Computed values

Zr2NbSe6, Te substituting for Se (next to 1 Nb and 2 Zr) in a sheet, 1 in 18; r²SCAN; lattice constant a 3.711 Å; lattice constant b 19.34 Å; height between the outermost atoms 3.515 Å; mean distance from the doped site to its 3 nearest neighbours 2.882 Å; change in area per atom 0.622 %
HfS2Se4Sn2, freestanding sheet; r²SCAN; lattice constant a 3.761 Å; lattice constant b 19.66 Å; height between the outermost atoms 3.196 Å
Ru2SiV (No. 123); r²SCAN; lattice constant a 4.164 Å; lattice constant c 2.961 Å
In4Pt (No. 125); GGA-PBEsol; lattice constant a 6.323 Å; lattice constant c 5.797 Å; density 9.375 g/cm³; mean distance to the nearest neighbour 2.773 Å; shortest distance between two atoms 2.773 Å
β-yttrium disilicate (No. 12); HSE; lattice constant a 6.863 Å; lattice constant b 8.997 Å; lattice constant c 4.737 Å [expt.: a = 6.875, b = 8.97, c = 4.721 Å (powder diffraction, on the paper's own axes)]
Bi2O6Sr (No. 162), barium at the strontium position, 1 of 6 replaced; r²SCAN; lattice constant a 5.579 Å; lattice constant c 5.436 Å; mean distance from the doped site to its 6 nearest neighbours 2.657 Å; change in volume per atom 1.582 %
FeIr9Rh2 (P4/mmm), Cu substituting for Rh, 1 in 8; r²SCAN; lattice constant a 3.825 Å; lattice constant c 11.45 Å; mean distance from the doped site to its 12 nearest neighbours 2.709 Å; change in volume per atom -0.222 %
PtSe2Te2Zr (No. 156), phosphorus at the selenium position (next to 3 Zr), 1 of 8 replaced; r2SCAN+D3(BJ); lattice constant a 3.871 Å; lattice constant c 11.63 Å; mean distance from the doped site to its 3 nearest neighbours 2.553 Å; change in volume per atom -2.108 %
LaRhSn5 (No. 123); r²SCAN; lattice constant a 4.717 Å; lattice constant c 7.793 Å
Mn2SiTa (No. 225); r²SCAN; lattice constant a 5.830 Å
vanadium monosulfide (VS) (No. 187), titanium at the vanadium position, 1 of 18 replaced; r²SCAN; lattice constant a 3.151 Å; lattice constant c 3.077 Å; mean distance from the doped site to its 6 nearest neighbours 2.407 Å; change in volume per atom 0.754 %
Ag3Cu, (0001)-oriented film, thickness ≈ 9 Å; GGA-PBEsol; lattice constant a 5.590 Å; mean distance to the nearest neighbour 2.731 Å; height between the outermost atoms 6.849 Å